Computed values

Task: estimate the DFT (PBEsol) result for a 2D form of TaVO5 (P21/m, no. 11) (2-layer slab).
Answer: electron affinity 6.7 eV

Q: What does DFT (PBEsol) give for full-Heusler Co2MnSi?
A: The lattice constant a is 5.560 Å.
In experiments on Co2MnSi (Fm-3m), a = 5.654 Å.

Task: estimate the DFT-LDA result for ZrGaH3 (C2/c).
Answer: density of states within about 0.4 eV of the Fermi level 0.210 states/eV per atom

Q: What does PBEsol0 give for a neutral As-on-P antisite (site 1 of 2) in Ga6P2As3Sb (P3m1) (36-atom cell) (remark: doubtful)?
A: The theoretical widest gap near the Fermi level is 0.821 eV and the theoretical gap between filled and empty levels is 0.821 eV.

Task: estimate the vdW-DF result for a (110) slab of CoSbO4 (Imma, no. 74) (4.2 Å slab).
Answer: electron affinity 5.5 eV

Task: estimate the DFT (PBEsol) result for a (010) slab of Sn3Ge3SeS2Te3 (Cm, no. 8) (12.4 Å slab).
Answer: ionization energy 4.7 eV

Q: What does DFT (r2SCAN) give for lutetium nickel borocarbide (LuNi2B2C) (I4/mmm, no. 139)?
A: The density of states within about 0.2 eV of the Fermi level is 0.500 states/eV per atom.

Task: estimate the DFT (PBEsol) result for a (001) slab of scheelite lanthanum niobate (11.5 Å slab).
Answer: ionization energy 6.9 eV

Task: estimate the DFT (PBEsol) result for a (010) slab of YScInN3 (Imm2, no. 44) (9.4 Å slab).
Answer: theoretical band gap 1.2 eV

Q: What does DFT (PBEsol) give for a (10-10)-oriented film of PtSn (~7 Å thick, outermost Sn replaced by Ge)?
A: The mean distance to the nearest neighbour is 2.577 Å, the height between the outermost atoms is 4.711 Å and the distance from a replaced site to the nearest atom of the rest of the film is 2.541 Å.

Task: estimate the PBE0@PBE result for Ge incorporated on the Si sublattice in ordered ZnSn0.5Si0.5O3 (P21/c, no. 14) (site fraction 1/4).
Answer: theoretical widest gap near the Fermi level 4.546 eV and theoretical gap between filled and empty levels 4.546 eV

Q: What does optB86b-vdW give for NiPdGe2 (Pmn21, no. 31) (remark: doubtful: it includes the strain energy of another functional's geometry)?
A: The formation energy is -0.4 eV/atom.

Task: estimate the PET-OMAD-S (machine-learned potential) result for a (100) slab of TiZnTe4 (P2/m, no. 10) (17.7 Å slab).
Answer: surface energy 0.0 J/m2

Task: estimate the LAK result for ordered Sn0.2Ge0.8S0.2Te0.8 (R3m, no. 160).
Answer: theoretical widest gap near the Fermi level 0.626 eV and theoretical gap between filled and empty levels 0.626 eV

Task: estimate the r2SCANh result for MnBr2 (C2/m).
Answer: theoretical widest gap near the Fermi level 4.091 eV, theoretical gap between filled and empty levels 4.091 eV and largest spin moment on one atom 4.547 μB
In the lab, MnBr2 (P-3m1) shows a band gap of 4.4 eV (film, 1 layer, 1.7 K, scanning tunnelling spectroscopy). In the lab, MnBr2 (trigonal, P-3m1) shows an ordered moment of 5 μB (for Mn, 1.35 K).

Task: estimate the PBE+D3(BJ) result for Sb substituting for Se in trigonal Se (P3221) (1 in 27).
Answer: lattice constant a 4.066 Å, lattice constant c 5.158 Å, mean distance from the doped site to its 2 nearest neighbours 2.677 Å and change in volume per atom 0.773 %

Q: What does RPBE give for Sc3AlGa2N6 (C2/m, no. 12) (remark: doubtful: it includes the strain energy of another functional's geometry)?
A: The formation energy is -1.1 eV/atom.

Task: estimate the PBEsol+D3(BJ) result for the (11-20) surface of CdHgTe2 (P3m1) (4.6 Å film) (remark: doubtful: it includes the strain energy of another functional's geometry).
Answer: surface energy 0.4 J/m2

Task: estimate the DFT (PBEsol) result for a (100) slab of YRu2P2 (I4/mmm, no. 139) (8.0 Å slab).
Answer: mean distance to the nearest neighbour 2.419 Å, distance between the film's outermost nuclei 6.156 Å and shortest distance between two atoms 2.257 Å

Q: What does HSE06@PBE give for a (100) slab of CsBaI3 (Pnma, no. 62) (9.1 Å slab)?
A: The theoretical smallest direct gap is 4.622 eV.

Q: What does DFT (PBEsol) give for the (101) surface of Zr2Au (I4/mmm) (9.4 Å film)?
A: The density of states within about 0.2 eV of the Fermi level is 0.855 states/eV per atom.

Q: What does HSE06@PBE give for the (010) surface of α-HGaO2 (Pnma) (4.5 Å film)?
A: The ionization energy is 9.9 eV.

Task: estimate the DFT (PBEsol) result for Mg3Cu5 (Amm2, no. 38).
Answer: lattice constant a 2.874 Å, lattice constant b 11.90 Å, lattice constant c 6.588 Å, density 5.758 g/cm³, mean distance to the nearest neighbour 2.562 Å and shortest distance between two atoms 2.522 Å

Task: estimate the DFT (PBE) result for the (010) surface of Ni3In2Sb2 (Cm) (8.1 Å film).
Answer: mean distance to the nearest neighbour 2.555 Å, distance between the film's outermost nuclei 6.573 Å and shortest distance between two atoms 2.493 Å